* zinc sulfide (space group P6_3mc), biaxially strained by +2% in the (0001) plane: GGA-PBEsol cell volume per atom 19.7 Å3/atom; vs observed: unstrained ZnS (16-layer polytype, P63mc): volume 19.78 Å³/atom (diffraction)
* Nb3CN2 (space group I4/mmm): PET-OMAD-S (machine-learned potential) formation energy -1.03 eV atom⁻¹
* KVTe3 (space group C2221): r²SCAN theoretical energy gap 0.00 eV
* Hg4SSeTe2 (space group I-42m), +2.4% uniaxial strain along [110], other dimensions held: GGA-PBEsol E(ε) − E(0) 3.877 meV/atom, stress along the uniaxial loading direction (positive for tension) 1.675 GPa
* CdZnAlIn3O8 (space group R3m): HSE06 formation energy -1.69 eV atom⁻¹
* PbB2SnO6 (space group R-3): GGA-PBEsol theoretical energy gap 3.26 eV
* TiNbSi2As2 (space group P4mm): GGA-PBEsol ρλ figure of merit for basal-plane transport 15.49 10⁻¹⁶ Ω m², ρ0 × λ (∥ c) 51.14 10⁻¹⁶ Ω m², Poisson's ratio (Hill) 0.207, longitudinal sound velocity vl (polycrystalline) 6.968 km s⁻¹, polycrystalline shear wave velocity 4.234 km s⁻¹, Debye temperature ΘD from the average sound velocity 557.7 K
* Y2S2Se (space group Immm): r²SCAN (remark: without LO-TO splitting) maximum zone-center phonon frequency (no LO-TO splitting) 309 cm-1
* Ca4SeTe3 (space group Cmmm), uniaxially strained by +3% along [010], zero transverse strain: GGA-PBEsol E(ε) − E(0) 7.246 meV/atom, stress along the uniaxial loading direction (positive for tension) 2.449 GPa
* Ge2SSe3 (space group P-1): rVV10 cell volume per atom 23.1 Å3/atom
* Nb2Se5 (space group Fdd2): GGA-PBEsol (remark: doubtful) cell volume per atom 29.1 Å3/atom
* KNbO3 (space group P4mm), +2% uniaxial strain along [001]: SevenNet-l3i5 (machine-learned potential) lowest zone-center optical phonon frequency (negative if imaginary) -85.17 cm-1
* Nb4C2SnS (space group P-6m2): GGA-PBEsol elastic stiffness constant C33 307.6 GPa, elastic stiffness constant C44 112.2 GPa, Poisson's ratio (Hill) 0.281, longitudinal sound velocity vl (polycrystalline) 6.414 km s⁻¹, polycrystalline shear wave velocity 3.540 km s⁻¹, Debye temperature ΘD from the average sound velocity 481.9 K
* MgSc2Ti (space group P4/mmm): LDA formation energy 0.00 eV atom⁻¹
* CuPt-type Ga2AsSb: PBEsol+SOC DOS within ~0.2 eV of EF 0.026 states/eV per atom
* tetragonal barium titanate (space group P4mm), biaxially strained by -0.8% in the (110) plane: r²SCAN (remark: doubtful: two programs disagree under PBEsol) largest Ti–ligand distance in the first coordination shell 2.249 Å
* CuNiIn3 (space group P3m1), on the lattice of PdNiIn3: LDA DOS within ~0.2 eV of EF 0.260 states/eV per atom
* In3GaS2Se4 (space group P1): GGA-PBEsol CBM effective mass 0.12 mₑ
* Mg2Y6Ga3Si (space group I4mm), -0.8% biaxial strain in the (001) plane: SCAN DOS within ~0.4 eV of EF 0.619 states/eV per atom
* Be3Cd3SeTe5 (space group P3m1): PET-MAD-S 1.6 (machine-learned potential) lowest zone-center optical phonon frequency (negative if imaginary) 22.27 cm-1
* CaPbSeO6 (space group P312): HISS+SOC lowest zone-center optical phonon frequency (negative if imaginary) 88.15 cm-1
* Ga2SbS4 (space group I4/m), biaxially strained by +0.8% in the (001) plane: r²SCAN cell volume per atom 24.3 Å3/atom
* In3Ga2P2Sb3 (space group C2), biaxially strained by -1.6% in the (010) plane: r²SCAN cell length a 13.43 Å, b-axis lattice constant 6.226 Å, lattice constant c 9.454 Å, theoretical density 5.385 g cm⁻³, average nearest-neighbor distance ⟨dNN⟩ 2.502 Å, minimum first-shell distance around Sb 2.630 Å
* Na5Sn2 (space group R-3m): BEEF-vdW formation energy -0.17 eV atom⁻¹
* CdZn7S4Se4 (space group P3m1): r²SCAN formation energy -0.88 eV atom⁻¹
* aluminum antimonide (space group P6_3/mmc): HSE06 (remark: doubtful: it includes the strain energy of another functional's geometry) formation energy -0.02 eV atom⁻¹; vs observed: AlSb (zincblende, F-43m): formation enthalpy -50.4 kJ/mol (298.15 K)
* Y3PdAg2 (space group P-3m1): OFR2 formation energy -0.49 eV atom⁻¹
* TiP2O6F2 (space group P-3m1), biaxially strained by +0.75% in the (0001) plane: DD-RSH-CAM theoretical minimum vertical band gap 6.630 eV
* Rb2SCl6 (space group Fm-3m): PET-MAD-S 1.6 (machine-learned potential) lowest zone-center optical phonon frequency (negative if imaginary) 57.87 cm-1
* CaSrGe (space group F-43m): GGA-PBEsol (remark: without LO-TO splitting) maximum zone-center phonon frequency (no LO-TO splitting) 157 cm-1
* Ti2SiGe3 (space group P3m1): HSE06 theoretical minimum vertical band gap 0.866 eV
* HfTiRu2 (space group Fm-3m), +2.4% biaxial strain in the (001) plane, other dimensions held: mBEEF theoretical energy gap 0.00 eV